DFT results

RhIn2 (Fm-3m), on the lattice of AuIn2; BEEF-vdW (remark: without LO-TO splitting); highest zone-center phonon frequency: 94 cm-1
β-Ga2O3; r2SCAN (remark: without LO-TO splitting); highest zone-center phonon frequency: 761 cm-1; vs experimental value: highest zone-centre phonon 767 cm⁻¹ (at room temperature, by Raman scattering, on a single crystal)